## C6H12N2O4 in P-1, at 1 GPa
r2SCAN+D3(BJ) results
V/N: 8 A^3/atom
lab value: C6H12N2O4 (P-1) at ambient pressure: volume 8.17 Å³/atom (120 K, diffraction)

## CuNiY2 in P2_1/m, no. 11
DFT-r2SCAN results
V/N: 21 A^3/atom

## ordered Ba1.5Sr0.5GeO3 in P-3m1, no. 164, +2% biaxial strain in the (10-10) plane
DFT-PBEsol results
V/N: 19 A^3/atom

## ZnFeGe2O6 in R3, no. 146
DFT-PBEsol results
V/N: 10 A^3/atom

## VHf2Se4Te2 in C2/m, no. 12, at 3 GPa
r2SCAN+D3(BJ) results
V/N: 24 A^3/atom

## Ar in R-3m, at 2 GPa
r2SCAN+D3(BJ) results
V/N: 29 A^3/atom

## ordered LiIn0.5Ga0.5SeTe in Fmm2, no. 42
DFT-PBEsol results
V/N: 27 A^3/atom

## In2Ga4Te5Se in Cm, +1.5% biaxial strain in the (010) plane
PET-MAD-S 1.6+D3(BJ) (machine-learned potential) results
V/N: 32 A^3/atom

## Co3AlY2 in R-3m, no. 166
MS2 results
V/N: 16 A^3/atom

## carbon tetraiodide (CI4) in C2/c, no. 15, at 8 GPa
PET-OMat-S+D3(BJ) (machine-learned potential) results
V/N: 26 A^3/atom

## RhFe4Cr in F-43m, no. 216
SevenNet-0 (machine-learned potential) results
V/N: 11 A^3/atom

## Zn3BeTeS3 in Imm2, no. 44, Cm order with 42% unlike pairs
DFT-r2SCAN results
V/N: 20 A^3/atom